PBE+D3(BJ) run on hexagonal ZnSiN2 (zinc silicon nitride) (space group P-6m2, No. 187) finished: a = 3.139 angstrom, c-axis length = 5.408 angstrom, crystal density = 4.370 g/cm3, avg. NN distance rNN = 1.812 angstrom
DFT (PBE) run on TaMoSe4, sheet finished: a = 3.406 angstrom, unit cell dimension b = 5.908 angstrom, avg. NN distance rNN = 2.570 angstrom, distance between the outermost atomic planes = 3.353 angstrom
DFT (PBE) run on Cd3ZnS2Se2 (space group Pm), -0.75% uniaxial strain along [010] finished: a = 6.916 angstrom, unit cell dimension b = 4.152 angstrom, c-axis length = 7.304 angstrom, crystal density = 4.946 g/cm3, avg. NN distance rNN = 2.513 angstrom, smallest first-neighbour distance of selenium = 2.497 angstrom
DFT (PBE) run on orthorhombic TiZrSi2 (space group Pmn21, No. 31), (001)-plane biaxial strain: -1% finished: a = 3.690 angstrom, unit cell dimension b = 6.705 angstrom, c-axis length = 5.210 angstrom, crystal density = 5.031 g/cm3, avg. NN distance rNN = 2.533 angstrom, smallest first-neighbour distance of silicon = 2.428 angstrom
r2SCAN meta-GGA run on tetragonal Rh2LiSi2 (space group P4/mbm, No. 127) finished: a = 6.989 angstrom, c-axis length = 2.738 angstrom, crystal density = 6.679 g/cm3, avg. NN distance rNN = 2.493 angstrom; vs experiment: a = 6.981, c = 2.746 Å (X-ray diffraction)
DFT (PBEsol) run on rhombohedral Sn2CdZnO6 (space group R3, No. 146) finished: a = 5.415 angstrom, c-axis length = 14.42 angstrom, crystal density = 6.956 g/cm3, avg. NN distance rNN = 2.065 angstrom
DFT (PBEsol) run on orthorhombic VTi2HfO8 (space group Pmmm, No. 47), uniaxial strain ∥ [001]: -1% finished: a = 3.023 angstrom, unit cell dimension b = 6.522 angstrom, c-axis length = 6.479 angstrom, crystal density = 5.890 g/cm3, avg. NN distance rNN = 1.949 angstrom, smallest first-neighbour distance of oxygen = 1.919 angstrom
DFT (PBEsol) run on B2 MgLi finished: a = 3.409 angstrom, crystal density = 1.309 g/cm3, avg. NN distance rNN = 2.952 angstrom
DFT (PBEsol) run on orthorhombic Ni3CoSi8 (space group Cmmm, No. 65), uniaxial strain ∥ [010]: +1.6% finished: a = 7.526 angstrom, unit cell dimension b = 10.87 angstrom, c-axis length = 3.768 angstrom, crystal density = 4.953 g/cm3, avg. NN distance rNN = 2.304 angstrom, smallest first-neighbour distance of nickel = 2.315 angstrom
DFT (PBE) run on MgNiC (space group P6222) finished: a = 4.918 angstrom, c-axis length = 9.376 angstrom
DFT (PBEsol) run on cattierite (cobalt disulfide), under 4.5 GPa finished: a = 5.333 angstrom, crystal density = 5.390 g/cm3, avg. NN distance rNN = 2.218 angstrom, smallest first-neighbour distance of cobalt = 2.218 angstrom, maximum first-shell Co–neighbour separation r_max = 2.218 angstrom, volume change = -3.552 %; vs experiment: CoS2 (Pa-3) at ambient pressure: a = 5.535 Å; CoS2 (cattierite, Pa-3) at ambient pressure: density = 4.8213 g/cm³ (X-ray density)
DFT-LDA run on orthorhombic Ti3HfSi4 (space group Pmmm, No. 47) finished: a = 3.631 angstrom, unit cell dimension b = 4.234 angstrom, c-axis length = 7.567 angstrom, crystal density = 6.200 g/cm3, avg. NN distance rNN = 2.603 angstrom
DFT (PBEsol) run on trigonal ZnCdMg2O4 (space group P3m1, No. 156), (11-20)-plane biaxial strain: +1% finished: a = 3.339 angstrom, c-axis length = 10.86 angstrom, crystal density = 4.648 g/cm3, avg. NN distance rNN = 1.998 angstrom, smallest first-neighbour distance of oxygen = 1.962 angstrom, maximum first-shell O–neighbour separation r_max = 2.211 angstrom
PBE+D3(BJ) run on monoclinic MoTaAs2Cl2 (space group Cm, No. 8), uniaxial strain ∥ [001]: +2.4% finished: a = 12.75 angstrom, unit cell dimension b = 3.102 angstrom, c-axis length = 5.874 angstrom, crystal density = 7.240 g/cm3, avg. NN distance rNN = 2.499 angstrom, smallest first-neighbour distance of chlorine = 2.442 angstrom
DFT (PBEsol) run on tetragonal Au2AgN (space group P4/mmm, No. 123), (001)-plane biaxial strain: -1% (remark: doubtful) finished: a = 4.144 angstrom, smallest first-neighbour distance of nitrogen = 2.072 angstrom
DFT (PBE) run on Fe2SeTe (space group P-6m2) finished: a = 4.027 angstrom, crystal density = 7.380 g/cm3, avg. NN distance rNN = 2.518 angstrom
DFT (PBEsol) run on tetragonal CuO (copper(II) oxide) (space group P42/mmc, No. 131) finished: a = 2.897 angstrom, c-axis length = 5.103 angstrom, crystal density = 6.167 g/cm3, avg. NN distance rNN = 1.930 angstrom, smallest first-neighbour distance of copper = 1.930 angstrom, maximum first-shell Cu–neighbour separation r_max = 1.930 angstrom; vs experiment: CuO (tenorite, C2/c): density = 6.4 g/cm³
DFT (PBEsol) run on rhombohedral BiInO3 (bismuth indate) (space group R-3, No. 148) finished: a = 5.809 angstrom, crystal density = 8.585 g/cm3, avg. NN distance rNN = 2.196 angstrom
DFT (PBEsol) run on RuCoSi4 (space group P4/mmm) finished: a = 3.728 angstrom, c-axis length = 5.857 angstrom, crystal density = 5.556 g/cm3, avg. NN distance rNN = 2.317 angstrom
PBE+U run on tetragonal Tc2Fe2O7 (space group I41/amd, No. 141) finished: a = 7.116 angstrom, c-axis length = 10.06 angstrom
DFT (PBEsol) run on hexagonal Ni6BSi2 (space group P-62m, No. 189), uniaxial strain ∥ [0001]: +0.8% finished: a = 6.059 angstrom, c-axis length = 2.827 angstrom, crystal density = 7.744 g/cm3, avg. NN distance rNN = 2.213 angstrom, smallest first-neighbour distance of nickel = 2.051 angstrom, maximum first-shell Ni–neighbour separation r_max = 2.827 angstrom; vs experiment: unstrained Ni6BSi2 (Fe2P type (C22), P-62m): a = 6.105, c = 2.875 Å
DFT (PBEsol) run on hexagonal Zr5Ge3 (space group P63/mcm, No. 193), uniaxial strain ∥ [0001]: +3% finished: a = 7.980 angstrom, c-axis length = 5.718 angstrom, crystal density = 7.098 g/cm3, avg. NN distance rNN = 2.761 angstrom, smallest first-neighbour distance of germanium = 2.731 angstrom, maximum first-shell Ge–neighbour separation r_max = 3.363 angstrom; vs experiment: unstrained Zr5Ge3 (D8_8, P63/mcm): a = 7.99, c = 5.59 Å; unstrained Zr5Ge3 (Mn5Si3 type, P63/mcm): density = 7.29 g/cm³ (x-ray density)
DFT (PBEsol) run on monoclinic Ti2ZrPb3O9 (space group Pm, No. 6), (001)-plane biaxial strain: +2.25% finished: a = 5.915 angstrom, unit cell dimension b = 4.051 angstrom, c-axis length = 8.805 angstrom, crystal density = 7.793 g/cm3, avg. NN distance rNN = 2.015 angstrom, smallest first-neighbour distance of lead = 2.384 angstrom
DFT (PBEsol) run on tetragonal ZrHfN2 (space group P4/mmm, No. 123), (001)-plane biaxial strain: +2.4% finished: a = 3.278 angstrom, c-axis length = 4.478 angstrom, crystal density = 10.28 g/cm3, avg. NN distance rNN = 2.239 angstrom, smallest first-neighbour distance of nitrogen = 2.239 angstrom, maximum first-shell N–neighbour separation r_max = 2.318 angstrom